Simulation summary

GdIr3 in R-3m was studied in PET-OMat-S (machine-learned potential) (remark: without LO-TO splitting), where its top optical phonon equals 226 cm-1.

CaBi2O4 in R3m was studied in PBE (remark: without LO-TO splitting), where its top optical phonon equals 499 cm-1.

Within PBE+D3(BJ), Al2AsBi in P-4m2 (remark: without LO-TO splitting) is found to have a top optical phonon of 343 cm-1.

SiGe7 in Amm2 (ε = +2% along [010], all other strain components zero) was studied in GFN1-xTB (tight binding) (remark: without LO-TO splitting), where its top optical phonon equals 302 cm-1.

Within MACE-MPA-0 (machine-learned potential), CoInSn2 in P-6m2 (remark: without LO-TO splitting) is found to have a top optical phonon of 190 cm-1.

pyrite-type PtP2 was studied in PET-MAD-S 1.6 (machine-learned potential) (remark: without LO-TO splitting), where its top optical phonon equals 459 cm-1.

Within r2SCAN, Ge3C in P3m1 (remark: without LO-TO splitting) is found to have a top optical phonon of 622 cm-1.

Within MACE-MPA-0+D3(BJ) (machine-learned potential), YScAl2O6 in I-42m (remark: without LO-TO splitting) is found to have a top optical phonon of 816 cm-1.

Within PBE+D3(BJ), HfSSe in P2/m (-1.5% (100) biaxial strain) (remark: without LO-TO splitting) is found to have a top optical phonon of 317 cm-1.

In experiments on Si0.75Ge0.25 (diamond-type random alloy, Fd-3m), the highest zone-centre phonon is 502 cm⁻¹ (film, 300 K, Raman scattering). Within r2SCAN, GeSi3 in R-3m (remark: without LO-TO splitting) is found to have a top optical phonon of 525 cm-1.

Within PBE, InGaAlP3 in P3m1 (-1.5% [1-100] uniaxial strain) (remark: without LO-TO splitting) is found to have a top optical phonon of 423 cm-1.

Within MACE-MPA-0 (machine-learned potential), Ti2PbCN2 in P3m1 (remark: without LO-TO splitting) is found to have a top optical phonon of 570 cm-1.

Within PBEsol, Mg2CdZnO4 in R-3m (remark: without LO-TO splitting) is found to have a top optical phonon of 598 cm-1.

SnC2O6 in C222 was studied in MACE-MPA-0 (machine-learned potential) (remark: doubtful: it relaxed to a cell whose proportions differ from the given one's by over 8%; without LO-TO splitting), where its top optical phonon equals 1072 cm-1.

In the lab, CdTe (F-43m) at ambient pressure shows a highest zone-centre phonon of 141 cm⁻¹ (Raman scattering). Within r2SCAN, wurtzite CdTe in P63mc (at 1.5 GPa) (remark: without LO-TO splitting) is found to have a top optical phonon of 152 cm-1.

In the lab, unstrained TaAs2 (monoclinic, C2/m) shows a highest zone-centre phonon of 286.3 cm⁻¹ (single crystal, 10 K, polarized Raman scattering). TaAs2 in C2/m (+0.8% (010) biaxial strain) was studied in PET-OMAD-S+D3(BJ) (machine-learned potential) (remark: without LO-TO splitting), where its top optical phonon equals 276 cm-1.